r²SCAN+D3(BJ) run on Bi1 Sb3 Se2 Te4 [Cm], 2D slab, number of layers: 2 (remark: doubtful) finished: electron affinity (EA) = 4.35 eV
GGA-PBE run on HfS₃ (hafnium trisulphide), 2D slab finished: ionization potential = 5.99 eV
GGA-PBEsol run on O4 Ta1 V1 [I4̄m2], (100) surface, film thickness 3.9 Å finished: ionization potential = 4.61 eV
rev-vdW-DF2 run on H1 Si3 [P3̄m1], 2D slab, 1 monolayer finished: electron effective mass m* = 0.22 m₀
GLLB-SC run on ordered Ge₀.₂₅Si₀.₇₅ [P2/m], (001) surface, H-passivated thin film, t = 6.8 Å finished: theoretical lowest direct bandgap = 1.728 eV
r2SCAN meta-GGA run on pyrite-type copper diselenide, (001) surface, film thickness 6.0 Å finished: density of states N(E) averaged over approximately EF ± 0.2 eV = 0.807 states/eV per atom
PBEsol+D3(BJ) run on Ca1 Cl1 P1 Sr1 [P4/mmm], (110) surface, film thickness 9.1 Å finished: ionization potential = 3.44 eV
r2SCAN meta-GGA run on OsFeNi6 [C2/m], neutral Fe-on-Os antisite, 32-atom cell, from the pure elements (remark: doubtful: it includes the strain energy of another functional's geometry) finished: energy of formation = -1.10 eV
HSE06 hybrid DFT run on Ge (germanium) finished: theoretical lowest direct bandgap = 0.307 eV
DFT-LDA run on ordered Ga₀.₅Al₀.₅P [P4̄m2] finished: volume = 19.8 A^3/atom
PBE+D3(BJ) run on Fe1 Nb4 Se8 [C2/m], 2D slab, 1 monolayer finished: work function = 5.40 eV
PET-OMat-S (machine-learned potential) run on Pt5Ni3Ge2Si6 [Pm], neutral Si vacancy (site 6 of 6), 32-atom cell, from the pure elements finished: energy of formation = 1.32 eV
r2SCAN meta-GGA run on Li₂CO₃ (dilithium carbonate) [C2/m] (remark: doubtful: it includes the strain energy of another functional's geometry) finished: E_form = -1.95 eV per atom [measured: Li2CO3 (C2/c): formation enthalpy -1215.9 kJ/mol, or -2.1003 eV/atom (298 K)]
GGA-PBEsol run on C1 Hf1 N2 Zr2 [P3m1], neutral hydrogen in an interstitial position (Hᵢ), cell size N_atoms = 24 finished: density of states N(E) averaged over approximately EF ± 0.4 eV = 0.291 states/eV per atom
PBE+D3(BJ) run on Mo1 Se4 Ta1 [C2/m], 2D slab, number of layers: 3 finished: work function = 5.44 eV
DFT-LDA run on PdSi (palladium monosilicide) [P4/nmm] finished: volume = 13.7 A^3/atom [measured: PdSi (Pnma): volume 14.65 Å³/atom (diffraction)]
HSE06@PBE run on NaLaO₂ (sodium lanthanum oxide) [R3̄m], (112̄0) surface, film thickness 7.3 Å finished: electron affinity (EA) = 1.09 eV
CHGNet 0.3.0 (machine-learned potential) run on hcp aluminium, (101̄0) surface, film thickness 19.7 Å finished: γ_surf = 0.42 J/m2 [measured: Al (Fm-3m): mean surface energy 1.08 J/m² (polycrystal)]
r²SCAN+rVV10 run on Cd1 I4 Pb1 [P3m1] finished: theoretical largest spacing between adjacent energy levels near the Fermi level = 2.228 eV, theoretical E_LUMO − E_HOMO = 2.228 eV
r2SCAN meta-GGA run on Al2PAs [R3m], neutral P vacancy, 28-atom cell, from the pure elements finished: energy of formation = 4.88 eV
DFT-LDA run on ordered Si₀.₅Sn₀.₅ [P3m1], neutral silicon-on-tin antisite (Si_{Sn}), cell size N_atoms = 36 finished: theoretical E_LUMO − E_HOMO = 0.000 eV
GGA-PBE run on Al1 Ga1 In3 N8 Sc2 Y1 [Cm] finished: volume = 12.1 A^3/atom
GGA-PBE run on YB₆ (yttrium hexaboride) [Pm3̄m], lanthanum replacing yttrium (La_{Y}), substituted fraction x = 1/8 finished: lattice parameter a = 4.105 angstrom, mean distance between the dopant and its 24 nearest neighbours = 3.024 angstrom, atomic volume change ΔΩ/Ω0 = 0.532 %
DFT-LDA run on Sr2RuSnO6 [I4/m] (remark: not the ground state) finished: E_form = -2.31 eV per atom